Task: estimate the PBEsol result for the (110) facet of Ti3V2N4 (C2/m) (11.1 Å thick film).
Answer: vacuum work function 3.89 eV

Q: What does rev-vdW-DF2 give for Be incorporated on the Bi sublattice in rhombohedral BiFeO3 (1/8 substitution)?
A: The total spin moment ms of the cell is 0.993 μB and the maximum atom-resolved spin moment is 3.598 μB.

Q: What does PBEsol give for Ca incorporated on the Y sublattice (5-fold site) in Y5Ir3 (Cc) (1/20 substitution)?
A: The energy of substitution is 0.53 eV.

Q: What does HSE06 give for SrMg6Ga2 (P4/mmm)?
A: The electronic density of states near the Fermi level (within about 0.4 eV) is 0.335 states/eV per atom.

Task: estimate the rVV10 result for Nb3PtS8 (P-3m1).
Answer: formation energy per atom -0.88 eV atom⁻¹

Task: estimate the HSE06 result for a neutral Pd monovacancy (site 2 of 4) in YNb2Pd9 (P4/mmm) (24-atom supercell, elemental reference states) (remark: doubtful: it includes the strain energy of another functional's geometry).
Answer: energy of formation 2.22 eV

Task: estimate the PBEsol+D3(BJ) result for Te2As2Se (R-3m) (remark: doubtful: it includes the strain energy of another functional's geometry).
Answer: formation energy per atom -0.05 eV atom⁻¹

Q: What does HSE06 give for SnZrS3 (Pnma)?
A: The mean atomic volume is 25.3 Å³/atom.
As measured, it has a volume of 23.63 Å³/atom (295 K, diffraction).